Si2GeSn [R3m], +0.8% uniaxial strain parallel to [1-100]
functional: GFN1-xTB (tight binding)
volume per atom: 25.2 Å³/atom

Ti3VNi2Al6 [P2/m]
functional: GGA-PBEsol
volume per atom: 14.1 Å³/atom

SRO [Imma], biaxially strained by -0.75% in the (001) plane
functional: GGA-PBE
volume per atom: 12.3 Å³/atom
measured: unstrained SrRuO3 (Pnma): volume 12.08 Å³/atom (diffraction)

CrWN2 [P-62m]
functional: GGA-PBEsol
volume per atom: 9.2 Å³/atom

CaCu2O2 [I41/amd], +0.8% uniaxial strain along [110]
functional: GGA-PBE
volume per atom: 13.6 Å³/atom

lead metaniobate [R3]
functional: GGA-PBEsol
volume per atom: 13.5 Å³/atom
measured: PbNb2O6 (R3m): volume 13.62 Å³/atom (diffraction)

zeta′-Au5Sn
functional: GGA-PBEsol
volume per atom: 17.9 Å³/atom
measured: volume 17.88 Å³/atom (diffraction)

InGa3As4 [Cm], +1.6% biaxial strain in the (100) plane
functional: PET-OMat-S+D3(BJ) (machine-learned potential)
volume per atom: 25.0 Å³/atom

ZrTiSiGe [Pmm2], -1.5% uniaxial strain along [100]
functional: GGA-PBEsol
volume per atom: 16.4 Å³/atom

V3RuCo2Si3 [Imm2], biaxially strained by +2.4% in the (001) plane
functional: GGA-PBEsol
volume per atom: 14.2 Å³/atom

SnGe3Si2N8 [Imm2], biaxially strained by +1% in the (001) plane
functional: PET-OMat-S (machine-learned potential)
volume per atom: 10.3 Å³/atom

Cs2LiBiBr6 [Fm-3m]
functional: GGA-PBEsol
volume per atom: 33.8 Å³/atom

CdIn2Se4 [I-4m2]
functional: PET-MAD-S 1.6 (machine-learned potential)
volume per atom: 25.2 Å³/atom

rocksalt cadmium selenide
functional: GGA-PBEsol
volume per atom: 22.2 Å³/atom
measured: CdSe (P63mc): volume 28.05 Å³/atom (diffraction)

WTiS2Se2 [P3m1]
functional: rev-vdW-DF2
volume per atom: 19.6 Å³/atom

Pb2HfTiO6 [P4mm]
functional: LAK
volume per atom: 13.8 Å³/atom